Computed values

Formula & Space group & Method & Remark & Result & experiment \\
\hline
BiMg$_{2}$VO$_{6}$ & Pnma & r2SCAN0 & - & unit cell dimension a 12.202 Å; b-axis length 5.409 Å; lattice parameter c 7.856 Å & - \\
rock-salt lithium bromide & - & SCAN & - & V/N 20 Å³ per atom & volume 20.81 Å³/atom (diffraction) \\
Ru$_{3}$Sn$_{7}$ & Im-3m & r²SCAN & - & V/N 21 Å³ per atom & volume 20.46 Å³/atom (293 K, diffraction) \\
calcium tantalum oxynitride (CaTaO$_{2}$N) & Pmc2$_{1}$ & rev-vdW-DF2 & - & E$_{form}$ -2.6 eV per atom & - \\
NaMnF3 & Pnma & BEEF-vdW & - & V/N 14 Å³ per atom & volume 12.76 Å³/atom (diffraction) \\
dicobalt silicate (Co$_{2}$SiO$_{4}$) & Pnma & r2SCAN+U & - & spin magnetic moment μ$_{S}$ on the cobalt atom 2.62 Bohr magnetons & ordered moment 3.86 μB (olivine, single crystal, for Co, 2.5 K, Co1 site (0,0,0), total moment, single-crystal neutron diffraction) \\
rutile iron difluoride & - & rev-vdW-DF2 & - & aggregate shear modulus 31.4 GPa; isotropic modulus of elasticity E 85.5 GPa; ν (polycrystalline) 0.360; C11 115 GPa; C12 92.5 GPa; C13 85.6 GPa & C11 121.1 GPa (298 K), C12 98.72 GPa (1.5 K), C13 93 GPa (at 1.5 K) \\
spinel cadmium thiochromite & Fd-3m & LAK & - & E$_{form}$ -1.1 eV per atom & - \\
HoAu$_{3}$ & Pmmn & PBE & - & V/N 20 Å³ per atom & volume 19.13 Å³/atom (diffraction) \\
perovskite potassium zinc trifluoride & - & PBE0 & - & ε$_{∞}$ 2.17 & electronic permittivity 2.34 (cubic perovskite) \\
CsGdCdSe3 & Cmcm & r2SCAN0 & - & V/N 32 Å³ per atom & volume 31.48 Å³/atom (153 K, diffraction) \\
orthorhombic α-cuprous thiocyanate & - & LAK & - & calculated energy gap 2.6 eV & CuSCN (phase not stated): band gap 3.4 eV \\
Swarts reagent (SbF$_{3}$) & Ama2 & B3LYP & - & calculated minimum direct band gap 6.50 eV & - \\
AlI3 & P21/c & r²SCAN & - & E$_{form}$ -0.8 eV per atom & formation enthalpy -0.78489 eV/atom (polycrystal, 298.15 K) \\
β-K2SO4-type dibarium silicate & - & r²SCAN & - & V/N 16 Å³ per atom & volume 15.84 Å³/atom (diffraction) \\
TbIG (Tb$_{3}$Fe$_{5}$O$_{12}$) & Ia-3d & r2SCAN+D3 & 4f levels left out & calculated energy gap 1.5 eV & - \\